First-principles data

tetragonal Nb₂Hf₂C₃ in I4/mmm by SevenNet-0 (machine-learned potential) => formation energy per atom -0.68 eV per atom
tetragonal BaPbW₂O₈ in I-4 by PET-OMAD-S (machine-learned potential) => incompressibility 65 GPa
AlB2-type ScB₂, 1.5 GPa by DFT (PBEsol) => volume per atom 9.8 Å^3/atom; vs observed: ScB2 (P6/mmm) at ambient pressure: volume = 10.08 Å³/atom (diffraction)
PtNiAl3 in P3m1 by RPBE (remark: doubtful: it includes the strain energy of another functional's geometry) => formation energy per atom -0.75 eV per atom
fluorite-type TiH₂, ε_biax = -4.5% in the (001) plane by DFT (r2SCAN) => phonon-limited basal-plane resistivity at room temperature 11.79 μΩ·cm, 300 K lattice-scattering resistivity along c 16.57 μΩ·cm, EPC constant λ 0.145, electron MFP at room temperature 14.77 nm; vs observed: unstrained TiH2 (Fm-3m): resistivity = 71 μΩ cm (polycrystal, 298 K, AC impedance at 10 Hz)
TaGaN2 in P3m1 by DFT (PBEsol) => Debye temperature derived from elastic moduli 391.7 K
rhombohedral LiBiSe₂ in R-3m by PET-OMAD-S (machine-learned potential) => incompressibility 38 GPa
hexagonal BaSn₅ in P6/mmm by DFT-LDA => DOS near E_F (about ±0.2 eV) 0.482 states/eV per atom